First-principles data

orthorhombic Ti2OF5 (space group Imm2, no. 44) by r2SCAN meta-GGA -> V/N 14.5 Å³/atom
BaAg2CuF8 (space group I-4) by r2SCAN meta-GGA -> unit-cell edge length a 5.962 angstrom, length of lattice vector c 9.356 angstrom, density ρ 5.678 g cm⁻³, nearest-neighbor distance averaged over all atoms 2.036 angstrom
orthorhombic Al2Ga2ZnMgO8 (space group Imm2, no. 44) by HSE06 hybrid DFT -> longest Mg bond length in the first coordination shell 1.969 angstrom
rhombohedral Pb4SSe2Te (space group R3m, no. 160) by HSE06 hybrid DFT -> V/N 29.9 Å³/atom
cubic perovskite VBaO3, ε_[111] = +1.5%, uniaxial by DFT (PBEsol) (remark: doubtful) -> net spin moment 0.06 μB/atom
zinc-blende AlAs (space group F-43m, no. 216), -3% biaxial strain parallel to (001) by AM05 -> V/N 22.3 Å³/atom; vs expt.: unstrained AlAs (F-43m): volume = 22.67 Å³/atom (diffraction)
Sn2CrTe2F2 (space group P-4m2), +3% biaxial strain in the (001) plane by r2SCAN meta-GGA (remark: not the ground state) -> V/N 23.8 Å³/atom
monoclinic SnTl2F2Cl4 (space group C2/m, no. 12), +2% biaxial strain parallel to (001) by r2SCAN+rVV10 -> V/N 24.6 Å³/atom